compound, space group, case, measured, functional, volume [Å³/atom]
Ca2 Cu1 N2 Ni1, P4_2/mnm, -, -, DFT (r2SCAN), 14.9
dysprosium aluminate, Imma, -, -, DFT (r2SCAN), 10.1
Al1 La2 Ru2, C2/c, -, -, DFT (r2SCAN), 22.2
Ge1 Th2, I4/mcm, -, -, DFT (PBE), 27.9
Ac2 Al9 Ba4 H1, C2, NSP calculation, -, DFT (r2SCAN), 26.8
ZrTi2B6, P6/mmm, -, -, DFT (r2SCAN), 9.2
Li1 Na1 Te1, Pnma, -, volume 25.07 Å³/atom (diffraction), DFT (r2SCAN), 24.5
Fe2 H13 La3, R3m, -, -, DFT (r2SCAN), 10.9
K4InCl5, I4/m, -, -, r²SCAN+rVV10, 30.6
Ba2 Li1 Mo1 O6, Fm-3m, -, -, r²SCAN+U, 13.6
B1 Cu1 Pt3, P3m1, -, -, DFT (r2SCAN), 13.1
La1 Pd1 Sb2, P4/nmm, -, -, DFT (r2SCAN), 26.0
NaGaSiTe4, I-4, -, -, r²SCAN+rVV10, 34.7
Y2O2BrCl, P4mm, -, -, r²SCAN+rVV10, 18.4
C1 Li1 Sc1, P4/nmm, -, -, DFT (r2SCAN), 11.4
Al1 Na3 O4 Rb2, C2, -, -, DFT (r2SCAN), 16.0
Ba1 La3 Ni6 Pr2, P2_1/m, -, -, DFT (r2SCAN), 23.9
α-tin monosulfide, -, -, volume 24.54 Å³/atom (diffraction), DFT (r2SCAN), 26.6
Li1 N1 O1 Ti1, P-3m1, -, -, r²SCAN+rVV10, 9.8
Cl2 F1 Ge1 Tl1, P2_1/m, -, -, optB86b-vdW, 27.9
Ga2 Ge5 Rh3, Fmm2, -, -, DFT (r2SCAN), 16.3
K2 O12 P4 Pb1, I-4, -, -, DFT (r2SCAN), 14.9
Y4MgNi2In, Amm2, -, -, DFT (r2SCAN), 24.0
Al1 O32 Rh7 V8, C2/m, -, -, DFT (r2SCAN), 11.8